Computed values

## Ag2Ba2CaS4(010) surface [C2/m], d_slab = 4.0 Å
HSE12 results
calculated E_gap: 2.98 eV

## AgIIn2Te3 [Cm]
HSE06 hybrid DFT results
calculated E_gap: 1.26 eV

## Ti3AsSe3 [P63/m], (0001) surface, 7.0 Å film
HSE06 hybrid DFT results
calculated E_gap: 0.52 eV

## As12BaGe7 [R-3]
r2SCAN meta-GGA results
calculated E_gap: 0.96 eV

## InPdSr(001) surface [Pnma], d_slab = 16.9 Å
vdW-DF-cx results
calculated E_gap: 0.00 eV

## AlRh [P213]
TM results
calculated E_gap: 0.00 eV

## NaSmTe2 [R-3m]
HSE06 hybrid DFT results
remark: doubtful
calculated E_gap: 0.34 eV

## CoW2(101) surface [I4/mcm], d_slab = 11.1 Å
r2SCAN meta-GGA results
calculated E_gap: 0.00 eV

## Nb4VGa3 [I4/mcm], (101) surface, 6.7 Å film
HSE06 hybrid DFT results
calculated E_gap: 0.00 eV

## Br6GeTlY(11-20) surface [P312], d_slab = 7.2 Å
HSE06 hybrid DFT results
calculated E_gap: 4.42 eV

## MgRh2Zn2, thin film exposing the (100) face, around 14 Å in thickness, indices relative to the ordered structure's axes, outermost Zn exchanged for Cd
vdW-DF3-opt1 results
calculated E_gap: 0.00 eV

## VW3Cr4 [P4/mmm], (110) surface, 8.4 Å film
r2SCAN+rVV10 results
calculated E_gap: 0.00 eV

## InLa4Zn2 [R-3m]
HSE03 results
calculated E_gap: 0.00 eV

## Cd2OSe [Pnma]
HSE06 hybrid DFT results
calculated E_gap: 0.46 eV

## ScAuAg [P4/mmm]
SCAN+rVV10 results
calculated E_gap: 0.00 eV

## KRb3Se4Th [P1]
DFT (PBEsol) results
calculated E_gap: 1.78 eV

## KHS [Cmcm], (100) surface, 4.6 Å film
HSE06 hybrid DFT results
calculated E_gap: 4.28 eV

## ordered Mo0.25W0.75SSe [Pm]
r2SCAN+D3(BJ) results
calculated E_gap: 1.02 eV

## CoGe2La, thin film exposing the (001) face, slab thickness of about 8 Å
HSE06 hybrid DFT results
calculated E_gap: 0.00 eV

## KN2Ta(110) surface [I-42d], d_slab = 8.2 Å
r2SCAN+rVV10 results
calculated E_gap: 1.20 eV
experiment: bulk KN2Ta (Pbca): band gap = 2.5 eV (powder, diffuse reflectance)

## ordered WSe0.5Te1.5 [Pm]
HSE06+D3(BJ) results
calculated E_gap: 0.00 eV

## Hf5MnRh4 [P4/mmm]
r2SCAN meta-GGA results
calculated E_gap: 0.00 eV

## CFe2Si2Tb2 [C2/m]
HSE06 hybrid DFT results
calculated E_gap: 0.00 eV

## PtS2 [R-3m], isolated sheet, 1-layer
HSE06+D3 results
calculated E_gap: 2.75 eV
experiment: PtS2 (1T layered, P-3m1): band gap = 1.03 eV (few layers, film, 3.8 nm, 77 K, STS)

## Cu2S2SnTe2Zn [Fmm2]
r2SCAN meta-GGA results
calculated E_gap: 0.00 eV

## NiCu2Al2, (010) film, about 7 Å thick ({001} on the underlying tetragonal axes), with Sn for the outermost Al
DFT-LDA results
calculated E_gap: 0.00 eV

## CoIn2 [I4/mcm], (101) surface, 8.4 Å film
DFT-LDA results
calculated E_gap: 0.00 eV

## CoH3Sc(100) surface [Cmcm], d_slab = 6.9 Å
HSE06 hybrid DFT results
calculated E_gap: 0.64 eV

## Ca6Li2N3NaTe3 [C2/m]
r2SCAN meta-GGA results
calculated E_gap: 0.66 eV

## AuSbSr2(110) surface [Fm-3m], d_slab = 5.5 Å
HISS+SOC results
calculated E_gap: 0.77 eV

## Ca2AsH [P4/nmm], (100) surface, 8.7 Å film
r2SCAN+D3(BJ) results
calculated E_gap: 1.65 eV

## Mg2Rh2Si(100) surface [P4/mbm], d_slab = 12.1 Å
HSE06 hybrid DFT results
calculated E_gap: 0.00 eV